* InGaO3 (space group R-3), at 4 GPa: GLLB-SC m$_e$* 0.25 m₀
* Li2TaNbO6 (space group C2): GGA-PBE harmonic mean of the directional hole effective masses 1.487 m₀
* Bi$_4$NO$_4$Br (space group C2/m, no. 12), -1.5% uniaxial strain along [010]: GGA-PBE V/N 19.7 Å3/atom
* Sr$_4$Fe$_4$O$_{11}$ (space group Cmmm, no. 65), -3% uniaxial strain along [001]: r²SCAN V/N 11.9 Å3/atom [expt.: unstrained Sr4Fe4O11 (Cmmm): volume 12.17 Å³/atom (diffraction)]
* Sb$_2$SeTe$_2$, two-dimensional crystal: r²SCAN computed lowest direct bandgap 0.993 eV
* 4H-SnS$_2$ (space group P6$_3$mc, no. 186), -1.6% biaxial strain in the (0001) plane: PBE+D3(BJ) minimum optical phonon frequency ω$_{min}$ at the Γ point (imaginary modes negative) 28.14 1/cm, mean electronic dielectric constant ε$_∞$ 7.812 [expt.: unstrained SnS2 (P-3m1): electronic permittivity 7.6 (in the basal plane, infrared reflectivity)]
* LaPb3 (space group Pm-3m): LDA density of states within about 0.2 eV of the Fermi energy 0.680 states/eV per atom, Voigt–Reuss–Hill shear modulus 24.84 GPa, isotropic Young's modulus in the Voigt–Reuss–Hill (VRH) scheme 65.43 GPa, elastic stiffness coefficient c$_{11}$ 80.56 GPa, elastic stiffness coefficient c$_{12}$ 49.03 GPa, elastic stiffness coefficient c$_{44}$ 33.70 GPa
* HfWN2 (space group P-6m2): GGA-PBEsol volumetric mass density 15.00 g cm⁻³, mean nearest-neighbour distance 2.190 Å, unit-cell parameter a 2.920 Å, lattice parameter c 5.852 Å, mean bond length between the Hf site and its 6 nearest neighbours 2.323 Å
* HfSiO4 (space group P21), -2% biaxial strain in the (001) plane: B3LYP+D3(BJ) (remark: doubtful: it includes the strain energy of another functional's geometry) total energy per atom referenced to zero strain -3.775 meV/atom
* AuAg$_2$Cu$_2$In$_7$ (space group P2, no. 3): PET-OMAD-S (machine-learned potential) ΔH$_f$ -0.02 eV/atom
* ordered AlP$_{0.5}$As$_{0.5}$ (space group P3m1, no. 156), at 1 GPa: PBE+D3(BJ) computed band gap E$_g$ 1.70 eV
* Ta2PdS6 (space group C2/m), +3.38% shear strain between [010] and [001]: vdW-DF-cx density of states within about 0.2 eV of the Fermi energy 0.142 states/eV per atom, total energy per atom referenced to zero strain 2.071 meV/atom, shear stress component 1.025 GPa
* Zn$_3$STe$_2$ (space group Cm, no. 8), -1.5% biaxial strain in the (010) plane: GGA-PBE total energy per atom referenced to zero strain 4.172 meV/atom, ⟨σ$_∥$⟩ (tension positive) -1.536 GPa
* wurtzite CdO (space group P6$_3$mc, no. 186): r²SCAN (remark: doubtful: the gap is so narrow that the bands may be crossed or inverted) computed lowest direct bandgap 0.134 eV [expt.: CdO (Fm-3m): smallest direct gap 2.2 eV]
* TiSiO4 (space group Cmmm), on the lattice of SnSiO4: GGA-PBEsol mean nearest-neighbour distance 1.876 Å, mean bond length between the Ti site and its 6 nearest neighbours 1.995 Å
* Na$_{11}$Li$_3$Mn$_2$O$_9$ (space group P3, no. 143): PBE+U unit-cell parameter a 6.693 Å, lattice parameter c 8.957 Å